HSEsol predicts that orthorhombic Zr4AgAu3Zn8 (No. 44) has a calculated band gap of 0.0 eV. r2SCAN gives a neutral Si vacancy in Cu2ZnSiSe4 (I-42m) (32-atom cell) a calculated widest gap near the Fermi level of 0.878 eV and a calculated gap between filled and empty levels of 0.000 eV. As measured, Cu2ZnSiSe4 (Pmn21) has a band gap of 2.35 eV (roughly, a direct gap, at room temperature, by electrolyte electroreflectance, on a single crystal).